compound  symmetry  case  experiment  theory  result
MgNiGe  #63  -  -  r²SCAN  ΔH_f -0.28 eV atom⁻¹
RbTl2I3  #69  -  -  GGA-PBE  volume 73.9 A^3/atom
CoIBr  #9  -  -  r²SCAN  net spin moment 0.00 μB per atom
ordered Ba0.5Sr0.5Be2P2  #12  -  -  r²SCAN  crystallographic density D_x 3.66 g/cm³; energy above the convex hull of competing phases 3 meV per atom; crystal binding energy relative to isolated atoms 4.10 eV atom⁻¹
BeSi2B2  P-4m2  -  -  r²SCAN  net spin moment 0.00 μB per atom
MnSO3·H2O  #40  -  -  r2SCAN+U  ΔH_f -1.46 eV atom⁻¹
WXe2Cl6  Fm-3m  -  -  r2SCAN+rVV10  ΔH_f -0.88 eV atom⁻¹
PtS2Cl6  #2  -  -  r2SCAN+D4  net spin moment 0.00 μB per atom
K2BC3N3  #189  -  -  r²SCAN  net spin moment 0.00 μB per atom
chalcopyrite ZnSiAs2  I-42d  -  density = 4.7 g/cm³ (chalcopyrite)  GGA-PBEsol  crystallographic density D_x 4.75 g/cm³
K2Se3  Cmc21  -  -  GGA-PBE  ΔH_f -0.81 eV atom⁻¹
Fr2MnF5  #36  -  -  r2SCAN+U+rVV10  volume 22.2 A^3/atom
CsCr2OS2  #123  -  -  GGA-PBE  site magnetic moment (max.) 2.39 μB; spontaneous magnetization 0.00 T; absolute value of the spin polarization at E_F 0.0 %; energy of the lowest non-ferromagnetic order relative to the ferromagnetic state -189 meV per magnetic atom
Ti6Cu2Ag  Fmmm  no spin  -  r2SCAN+rVV10  ΔH_f -0.07 eV atom⁻¹
chromium antimony triselenide  #62  -  -  r2SCAN+rVV10  crystallographic density D_x 5.81 g/cm³; crystal binding energy relative to isolated atoms 3.52 eV atom⁻¹
scheelite sodium rhenate(VII)  -  -  density = 5.39 g/cm³  HSE06  calculated minimum vertical gap between the valence and conduction bands 5.40 eV; calculated energy gap including spin-orbit interaction 5.35 eV; crystallographic density D_x 5.23 g/cm³
KBaRu4Ge4  #22  -  -  r²SCAN  crystallographic density D_x 6.78 g/cm³; energy above the convex hull of competing phases 29 meV per atom; crystal binding energy relative to isolated atoms 4.71 eV atom⁻¹; density of states at the Fermi energy 0.31 per eV per atom
C2H6O2Se  #15  -  -  r2SCAN+D4  calculated minimum vertical gap between the valence and conduction bands 5.06 eV
titanium(III) chloride  #12  -  -  r2SCAN+rVV10  calculated E_gap 0.34 eV
MgCr2O4  P2/m  -  MgCr2O4 (I41/amd): ordered moment = 1.94 μB (for Cr, neutron diffraction)  r2SCAN+U  site magnetic moment (max.) 2.41 μB; spontaneous magnetization 0.00 T; energy of the lowest non-ferromagnetic order relative to the ferromagnetic state -55 meV per magnetic atom
Tl4(SeO3)(SeO4)  #8  -  -  r2SCAN+rVV10  crystallographic density D_x 7.44 g/cm³; crystal binding energy relative to isolated atoms 3.60 eV atom⁻¹
CaIrBe  #74  -  -  r²SCAN  ΔH_f -0.33 eV atom⁻¹
K3AuSn2O3  #164  -  -  vdW-DF3-opt2  crystallographic density D_x 4.67 g/cm³; energy above the convex hull of competing phases 46 meV per atom
K2NaSb  P4/nmm  -  -  r2SCAN+rVV10  net spin moment 0.00 μB per atom
Li3Mn2Fe3O8  #3  -  -  r²SCAN  ΔH_f -1.88 eV atom⁻¹
Rb3OI  #194  -  -  GGA-PBE  volume 39.2 A^3/atom
yttrium oxide bromide  #129  -  -  GGA-PBE  calculated minimum vertical gap between the valence and conduction bands 4.62 eV
LuAgF4  #2  -  -  HSE06  volume 12.8 A^3/atom
CaSm2BeO5  #26  -  -  HSE06  volume 11.8 A^3/atom
SrCaMnAlO5  #8  -  -  r2SCAN+U+rVV10  net spin moment 0.00 μB per atom
Bi2Ge2TeSe2S2  P-3m1  -  -  r2SCAN+D4  volume 26.0 A^3/atom
MoBO4  #141  -  -  r2SCAN+U  shear modulus of elasticity 134 GPa; Young's modulus 342 GPa